Formula & Symmetry & System & Method & Result & experiment \\
\hline
SrBe$_3$O$_4$ & P$\bar{6}$2c, No. 190 & - & DFT-r2SCAN & computed min. direct gap 4.65 eV & - \\
K3Ca2Y3Se8 & Pm & - & an optimally tuned hybrid (PBE-based, with a spin-orbit correction) & computed E$_g$,dir − E$_g$,fund (OT hybrid functional) 0.00 eV & - \\
La3CuSnS7 & P63 & - & r²SCANh & enthalpy of formation -1.84 eV atom⁻¹ & - \\
α-rubidium tetrafluoroaluminate & P4/mbm, No. 127 & - & DFT-PBE & theoretical density 3.57 g/cm3; signed distance to the hull of all other phases (positive above) -11 meV per atom; E$_{coh}$ 4.81 eV atom⁻¹ & - \\
NiCr2S4 & I41md & - & DFT-r2SCAN & theoretical density 4.04 g/cm3; signed distance to the hull of all other phases (positive above) -22 meV per atom; E$_{coh}$ 4.25 eV atom⁻¹ & - \\
RbMnCl$_4$ & Cm, No. 8 & - & r²SCAN+U & enthalpy of formation -1.59 eV atom⁻¹ & - \\
SrLaTi$_2$O$_6$ & Imm2, No. 44 & - & r²SCAN+U & theoretical density 5.72 g/cm3; signed distance to the hull of all other phases (positive above) 10 meV per atom; electronic DOS g(E$_F$) 0.20 per eV per atom & - \\
Mg$_2$HgF$_6$ & Pbcn, No. 60 & - & DFT-HSE06 & computed min. direct gap 4.71 eV & - \\
manganese dioxide & C2/m, No. 12 & - & DFT-PBE & largest atom-resolved magnetic moment 2.29 Bohr magnetons; μ$_{0M}$ 0.25 T; energy gain of the FM state over the most stable alternative spin configuration -95 meV per magnetic atom & MnO2 (rutile, P42/mnm): ordered moment = 2.34 μB (for Mn, neutron scattering) \\
Nd$_2$AlO$_3$N & I4mm, No. 107 & - & DFT-PBEsol & energy to promote an f electron to empty band states (Hubbard-I limit) 6.4 eV & - \\
Li$_5$ON & R$\bar{3}$m, No. 166 & ion: Li, by: vacancy, directions: 1 & a learned potential (on structures that it relaxed and DFT didn't) & ML-potential V_Li hopping barrier E$_{mig}$ for the easiest percolating pathway 0.06 eV & - \\
BaSrZr$_2$O$_6$ & Imm2, No. 44 & compare: mixture & LDA against the same mixture & LDA decomposition energy (compound minus competing-phase mixture) 11 meV per atom & - \\
NaRuO$_2$F$_2$ & I4$_1$md, No. 109 & - & DFT-r2SCAN & enthalpy of formation -1.85 eV atom⁻¹ & - \\
Rb$_2$LiScCl$_6$ & Fm$\bar{3}$m, No. 225 & - & DFT-HSE06 & computed min. direct gap 5.36 eV & - \\
Cs$_2$NaVF$_6$ & R$\bar{3}$m, No. 166 & - & DFT-r2SCAN & enthalpy of formation -3.21 eV atom⁻¹ & - \\
Co$_2$CrBr$_6$ & Pnn2, No. 34 & - & r²SCAN+U+rVV10 & theoretical density 4.90 g/cm3 & - \\